Calculated properties

Calculations on rhombohedral CoPd (R-3m) (on the lattice of CoCu) with rSCAN yield a density of states within about 0.2 eV of the Fermi level of 0.838 states/eV per atom, a mean Fermi velocity of 4.632 10⁵ m/s, a spin polarisation near the Fermi level of -66.56 % and a largest spin moment on one atom of 1.937 μB. As measured, unstrained CoPd (alloy, Fm-3m) has an ordered moment of 2 μB (for Co, neutron diffuse scattering).

Calculations on Cd2HfZrO6 (P4/mmm) with optB88-vdW (remark: doubtful) yield a density of states within about 0.2 eV of the Fermi level of 0.085 states/eV per atom.

With DFT (PBE), we obtain for tetragonal TaNbS<sub>5</sub> (I4mm) a density of states within about 0.2 eV of the Fermi level of 0.449 states/eV per atom.

With DFT (PBEsol), we obtain for tetragonal TiNiZn<sub>2</sub> (P4/mmm) a density of states within about 0.2 eV of the Fermi level of 0.867 states/eV per atom and a mean Fermi velocity of 3.332 10⁵ m/s.

With DFT-LDA, we obtain for trigonal MgCd<sub>2</sub>CoO<sub>4</sub> (P3m1) (remark: not the ground state; doubtful) a density of states within about 0.2 eV of the Fermi level of 0.481 states/eV per atom and a spin polarisation near the Fermi level of -93.39 %.

With revPBE+D3(BJ), we obtain for orthorhombic LuGaPb (Imma) a density of states within about 0.2 eV of the Fermi level of 0.574 states/eV per atom.

With DFT (PBEsol), we obtain for Y2PICl2 (Pmmm) (on the lattice of Y2PBrCl2) a density of states within about 0.2 eV of the Fermi level of 0.225 states/eV per atom.

Calculations on Pt4GeSi (P-6m2) with RPBE yield a density of states within about 0.2 eV of the Fermi level of 0.445 states/eV per atom.